Computed values

[DFT (PBE)] Bi2Cs (space group P6_3/mmc, #194): volume per atom = 40.3 Å3/atom
[the Hubbard-I limit (on PBEsol, with multiplets scaled to measurement)] ClO4Yb3 (space group P4/mmm, #123): ΔCT (occupied bands → 4f states) = 3.8 eV, lanthanide valence in the Hubbard-I approximation = 3